Within PET-OMat-S (machine-learned potential), NaZrS₂ (R3m) is found to have a volume of 20.3 Å³ per atom.
Within DFT-LDA, CsCl-type cesium auride is found to have a volume of 33.4 Å³ per atom. Experimentally, CsAu (Pm-3m) has a volume of 38.71 Å³/atom (diffraction).
MgZn₂O₃ (P6₃mc) was studied in rSCAN, where its volume equals 11.8 Å³ per atom.
PtAs2 (Pnnm) was studied in DFT (PBEsol), where its volume equals 18.5 Å³ per atom. As measured, PtAs2 (Pa-3) has a volume of 17.70 Å³/atom (diffraction).